At the DFT (PBEsol) level, WC-type CCr ((0001) plane strained biaxially by -2%) shows a calculated band-gap energy of 0.00 eV.

At the DFT (PBE) level, cubic GeTe shows a ν (Hill average) of 0.169, a v_L (polycrystal) of 4.130 km s⁻¹, a transverse wave speed c_T in a polycrystalline solid of 2.607 km s⁻¹ and a θ_D from elastic constants of 284.8 K. In the lab, GeTe (R3m) shows a Poisson's ratio of 0.27 (resonant ultrasound spectroscopy at room temperature), a longitudinal speed of sound of 2.98 km/s (polycrystal, 300 K, resonant ultrasound), a transverse speed of sound of 1.74 km/s (polycrystal, 300 K, resonant ultrasound) and a Debye temperature of 166 K (calorimetric, from liquid-helium-range heat capacity).

According to vdW-DF2, Ag3Sb (P-6m2) (remark: doubtful) has an average Fermi velocity of 8.958 10⁵ m/s.

According to DFT (PBEsol), ordered Cd0.5Zn0.5WO4 (#3) (+2% axial strain in the [010] direction) has a lattice parameter a of 4.807 Å, a unit cell dimension b of 5.959 Å, a cell parameter along the c axis of 4.978 Å, a mass density of 7.842 g/cm³, an average nearest-neighbor distance ⟨d_NN⟩ of 1.894 Å and a min. Cd–1NN distance of 2.204 Å.

According to MACE-MPA-0 (machine-learned potential), WRuIrCo (Pmmm) has an average volume per atom of 13.6 Å³ per atom.

At the PET-OMAD-S (machine-learned potential) level, Bi2Ge2Te5 (#8) ((010) plane strained biaxially by +2%) shows a strain energy per atom of 5.482 meV atom⁻¹ and an average in-plane normal stress (+ tensile, − compressive) of 1.335 GPa.

According to rev-vdW-DF2, ordered GeS0.25Se0.5Te0.25 (#6) has a lattice parameter a of 4.468 Å, a unit cell dimension b of 3.919 Å, a cell parameter along the c axis of 11.02 Å, a mass density of 5.233 g/cm³, an average nearest-neighbor distance ⟨d_NN⟩ of 2.562 Å and an interaxial angle β in the conventional cell of 90.66 deg.

According to DFT (PBEsol), AsSSbTe2 (#6) has a formation energy per atom of -0.07 eV atom⁻¹.

According to DFT (PBEsol), RuCuAl4 intermetallic (#11) (+1.5% axial strain in the [001] direction) has an average DOS within approximately ±0.4 eV of the Fermi level of 0.410 states/eV per atom and a strain energy per atom of 1.569 meV atom⁻¹.

At the DFT (PBE) level, ordered Si0.5Ge0.5 (#160) ((11-20) plane strained biaxially by +0.5%) shows a calculated band-gap energy of 0.43 eV. In experiments on Si0.5Ge0.5 (alloy, amorphous), the optical gap is 1.43 eV (film, hydrogenated a-Si,Ge:H, about 50 at.% Ge, magnetron sputtered, Tauc plot).

According to vdW-DF-C09, BiLaO3 (bismuth lanthanum oxide) (#161) has a formation energy per atom of -2.50 eV atom⁻¹.

At the DFT (PBE) level, antifluorite Na2S ((001) plane strained biaxially by +0.5%) (remark: without LO-TO splitting) shows a highest Γ-point phonon frequency of 197 cm-1.

According to MACE-MPA-0 (machine-learned potential), Hg2O (mercury oxide) (#224) (cell parameters taken from Ag2O) (remark: without LO-TO splitting) has a highest Γ-point phonon frequency of 502 cm-1.

At the r²SCAN+D3(BJ) level, BiNbTe4 (bismuth niobium telluride) (#11) (pressure: 2 GPa) shows a lattice parameter a of 6.686 Å, a unit cell dimension b of 3.683 Å, a cell parameter along the c axis of 13.89 Å, a mass density of 7.887 g/cm³, an average nearest-neighbor distance ⟨d_NN⟩ of 2.856 Å and a min. Te–1NN distance of 2.754 Å.

At the SevenNet-l3i5 (machine-learned potential) level, Hf2Ag intermetallic (#139) shows a formation energy per atom of -0.12 eV atom⁻¹.

At the Stillinger-Weber (force field) level, hexagonal diamond Si (P63/mmc) shows an average volume per atom of 20.0 Å³ per atom. In experiments on Si (Fd-3m), the volume is 20.02 Å³/atom (diffraction).

At the PET-OMAD-S (machine-learned potential) level, AlAsBSb (#25) shows an average volume per atom of 20.3 Å³ per atom.

At the DFT (PBE) level, ordered Hf0.5Ti0.5W2 (#216) shows an average volume per atom of 17.9 Å³ per atom.

According to PET-OMAD-S (machine-learned potential), half-Heusler TiCoAs (F-43m) has a wavenumber of the lowest-lying optical phonon at the Brillouin zone centre (negative if imaginary) of 244.3 cm-1.

At the SevenNet-0 (machine-learned potential) level, Ba2MgS3 (P-6) shows a bulk modulus B of 31 GPa.

According to hybrid DFT (HSE06), rock-salt PbTe has a calculated band-gap energy of 1.01 eV. Measurements on it find a band gap of 0.31 eV (direct).

At the PET-OMAD-S (machine-learned potential) level, ordered Ga0.6Al0.4Sb (#160) shows a formation energy per atom of -0.12 eV atom⁻¹.

At the r²SCAN+D3(BJ)-ATM level, MgZnO2 (C2/m) (+3% uniaxial strain along [010]) shows an average volume per atom of 9.6 Å³ per atom.

According to r²SCAN+rVV10, a free-standing 2D crystal of ordered GeSe0.5Te0.5 has an electron affinity (EA) of 3.60 eV.